| compound | symmetry | system | functional | remark | result | experiment |
|---|---|---|---|---|---|---|
| monoclinic Ge₃TaTi₂ | P2/c, No. 13 | - | BLYP | - | density of states within about 0.4 eV of the Fermi level 0.634 states/eV per atom | - |
| alpha-trisilicon tetranitride | - | neutral V_Si (site 2 of 2), 28 atoms/cell | DFT-PBE | doubtful: the cell, or its vacuum, may be too small for this result | mean outward shift of the defect site's first shell of neighbours 0.362 Å; largest shift of a host atom 0.841 Å | - |
| triclinic AlAsGaIn₂P₃ | P1, No. 1 | - | PET-OMat-S (machine-learned potential) | - | formation energy -0.34 eV/atom | - |
| tetragonal AlGaSe₄Zn | I4̄, No. 82 | neutral Ga_Al, relative to the pure elements, supercell of 35 atoms | PBE+D3 | doubtful: it includes the strain energy of another functional's geometry | formation energy 0.59 eV | - |
| Al4AsP3 | Pm | - | DFT-HSE06 | - | theoretical band gap 1.02 eV | - |
| AgSbO3 | Fd-3m | Sn substituting for Sb, 1 in 8 | DFT-PBEsol | - | theoretical widest gap near the Fermi level 0.271 eV; theoretical gap between filled and empty levels 0.000 eV | AgSbO3 (Fd-3m): optical gap = 2.3 eV (at room temperature, by spectroscopic ellipsometry, on a polished pressed pellet) |
| tetragonal Al₃AuLa | I4mm, No. 107 | (100) facet, 8.7 Å thick film | PET-OMAD-S (machine-learned potential) | - | surface energy 1.12 J/m2 | - |
| CsGaS₂-mC16 | - | (001) facet, 11.0 Å thick film | PBEsol+D3 | doubtful: it includes the strain energy of another functional's geometry | surface energy 0.55 J/m2 | - |
| zinc-blende GaAs | F-43m | (110) surface, 4.1 Å film | DFT-PBEsol | - | ionization potential 5.20 eV | ionisation energy = 5.5 eV (zinc blende, single crystal, (110) face, cleaved in UHV) |
| C | - | P substituting for C in a sheet, 3.12% P | DFT-r2SCAN | - | electron affinity 4.07 eV | - |
| half-Heusler MnNiSb | - | (110) facet, 6.3 Å thick film | DFT-PBE | - | surface energy 1.21 J/m2 | - |
| monoclinic GeSiTa | Cm, No. 8 | - | DFT-r2SCAN | - | volume 15.3 Å³/atom | - |